DFT results

According to MACE-MPA-0 (machine-learned potential), monoclinic AuGeTe₄ in C2/m, #12 has a volume of 28 Å3/atom.

At the r2SCAN level, NiSiO3 in R3c shows a volume of 8 Å3/atom.

Experimentally, AuTi (Pm-3m) has a volume of 17.23 Å³/atom (diffraction). At the r2SCAN level, B11 AuTi shows a volume of 17 Å3/atom.

At the PBEsol level, tetragonal PdMoNb in P4/nmm, #129 shows a volume of 16 Å3/atom.

At the r2SCAN level, rhombohedral ordered Mg₀.₅Zn₀.₅Se in R3m, #160 (-1.5% biaxial strain parallel to (0001)) shows a volume of 24 Å3/atom.

According to mBEEF, monoclinic AcK₂SbTe₄ in P2/m, #10 has a volume of 39 Å3/atom.

According to r2SCAN+rVV10, RuSeF in P3m1 has a volume of 16 Å3/atom.

At the MACE-MPA-0 (machine-learned potential) level, monoclinic AlNb in Cm, #8 shows a volume of 17 Å3/atom.